Simulation summary

GeSiO4 [P2_1], (001)-oriented surface, 7.0 Å slab by HSE06@PBE -> calculated electronic band gap 4.7 eV
spinel CdCr2S4 [Fd-3m] by DFT (PBE) -> calculated electronic band gap 0.5 eV; vs measured: optical gap = 1.6 eV (spinel, 300 K, approximate)
SnSiC2 [P-4m2] by DFT-LDA -> calculated electronic band gap 1.1 eV
hexagonal zinc monoselenide, (10-10)-oriented surface, 13.8 Å slab by WC -> calculated electronic band gap 1.6 eV; vs measured: bulk ZnSe (wurtzite, P63mc): band gap = 2.8 eV (0 K, direct)
InAlSe2, isolated sheet by HSE06@PBE -> calculated electronic band gap 2.8 eV
NbVO5 [Cm], (010) surface, 9.2 Å film by PBE0+D3(BJ)-ATM -> calculated electronic band gap 4.0 eV
GeS (germanium(II) sulfide), isolated sheet by HSE06@PBE -> calculated electronic band gap 2.3 eV
InAlO3 [R32] by GW (G0W0 from PBE) -> calculated electronic band gap 4.3 eV
CoAg [P4/nmm], (110) surface, 7.7 Å film by DFT (PBEsol) -> calculated electronic band gap 0.0 eV
SnSiO4 [Cmmm], (010)-oriented surface, 6.5 Å slab by HSE06@PBE -> calculated electronic band gap 3.2 eV
CSi3 [P-4m2] by DFT (r2SCAN) -> calculated electronic band gap 0.0 eV
PdPtS2 [P2/m], (100)-oriented surface, 9.2 Å slab by HSEsol -> calculated electronic band gap 1.1 eV
WS2 (tungsten(IV) sulfide) [P6_3/mmc], isolated sheet, 3-layer-thick film by rSCAN -> calculated electronic band gap 1.3 eV; vs measured: WS2 (2H, P63/mmc): optical gap = 1.99 eV (monolayer, film, photoluminescence)
GeCrTe3, sheet by DFT (PBEsol) -> calculated electronic band gap 0.2 eV
Al2InGaTe3Se [Immm] by WC -> calculated electronic band gap 0.0 eV
VMoO5 (vanadyl molybdate) [P4/n], isolated sheet, 1-layer by r2SCAN+rVV10 -> calculated electronic band gap 0.8 eV; vs measured: bulk VMoO5 (P4/n): band gap = 1.6 eV (photoacoustic spectroscopy)